Computed values

At the rMS-RPBEl level, cubic ZnLi3 in #221 shows a cell volume per atom of 17.4 A^3/atom. At the optB88-vdW level, hexagonal NaCaAt3 in #194 (under 2 GPa) shows a cell volume per atom of 42.3 A^3/atom. At the vdW-DF3-opt1 level, wurtzite-stannite MgCu2SiSe4 shows a cell volume per atom of 21.8 A^3/atom. Experimentally, it has a volume of 21.98 Å³/atom (293 K, diffraction). According to GGA-PBEsol, Mg2Al2O5 in Ima2 has a cell volume per atom of 9.7 A^3/atom. At the LDA level, rhombohedral Cd2Zn3Se2Te3 in #160 shows a cell volume per atom of 27.4 A^3/atom. According to WC, tetragonal CuGeP2 in #122 has a cell volume per atom of 18.5 A^3/atom. At the MACE-MPA-0 (machine-learned potential) level, rhombohedral Pb6HgSe3Te4 in #160 shows a cell volume per atom of 42.6 A^3/atom. At the GGA-PBEsol level, YAu2Ge2 in I4/mmm (at 3 GPa) shows a cell volume per atom of 18.9 A^3/atom. At the r2SCAN+rVV10 level, NiAu2In in P4/mmm shows a cell volume per atom of 16.3 A^3/atom. At the CHGNet 0.3.0 (machine-learned potential) level, ZnSe shows a cell volume per atom of 23.7 A^3/atom. When it is measured, the volume is 22.55 Å³/atom (diffraction). According to GGA-PBEsol, orthorhombic MgSiN2 (biaxial ε_∥ = +1.6%, (001) plane) has a cell volume per atom of 10.9 A^3/atom. According to vdW-DF3-opt2, CdI2-type HfTe2 has a cell volume per atom of 30.0 A^3/atom.